Computed values

Crystal & Symmetry & Method & Mean atomic volume [Å^3/atom] & experiment \\
\hline
PdAsS & #198 & r2SCAN+rVV10 & 17.7 & volume 17.56 Å³/atom (diffraction) \\
Ta2NbSe2S4 & #8 & r2SCAN+D4 & 21.0 & - \\
Ti3Sn5S12 & Pm & r2SCAN+rVV10 & 22.1 & - \\
Sr2PtZn3 & #8 & r2SCAN meta-GGA & 23.7 & - \\